Simulation summary

DFT-LDA gives CuFe7C2 (P4/mmm, tetragonal) a V/N of 9.9 Å3/atom.
SCAN predicts that rutile-type CaCl2 (at 1.5 GPa) has a V/N of 27.1 Å3/atom. As measured, CaCl2 (Pnnm) at ambient pressure has a volume of 28.09 Å³/atom (diffraction).
PET-OMat-S (machine-learned potential) predicts that RbZn4As3 (P4/mmm) (-0.75% biaxial strain in the (001) plane) has a V/N of 23.3 Å3/atom. Experimentally, unstrained RbZn4As3 (P4/mmm) has a volume of 22.52 Å³/atom (200 K, diffraction).
DFT (PBEsol) gives NiSi2 (I4/mcm, tetragonal) (+2.4% isotropic strain within the (001) plane) a V/N of 12.7 Å3/atom. Experiment gives unstrained NiSi2 (Fm-3m) a volume of 13.17 Å³/atom (diffraction).
vdW-DF-C09 gives GeSb2Se4 (R3m, rhombohedral) a V/N of 25.9 Å3/atom.
DFT (PBEsol) predicts that RuCoCu4Al6 (P2/m, monoclinic) (at 3 GPa) has a V/N of 13.2 Å3/atom.
DFT (PBE) gives AuIn (Cmmm) (at 1.5 GPa) a V/N of 20.9 Å3/atom.
PBE+D3 predicts that CdZnS2 (P3m1, trigonal) has a V/N of 22.5 Å3/atom.
r2SCAN+rVV10 predicts that rock-salt LiCl (Fm-3m) has a V/N of 16.3 Å3/atom. As measured, it has a volume of 17.00 Å³/atom (diffraction).
MEAM (force field) predicts that V3Co (Pm-3n) (+0.8% biaxial strain in the (001) plane) has a V/N of 13.0 Å3/atom.
DFT (PBE) gives Cu2InGaO4 (P-3m1, trigonal) a V/N of 12.9 Å3/atom.
DFT (PBE) predicts that Li4Au3Cu3Ge2 (Cm, monoclinic) (+2.4% isotropic strain within the (010) plane) has a V/N of 17.3 Å3/atom.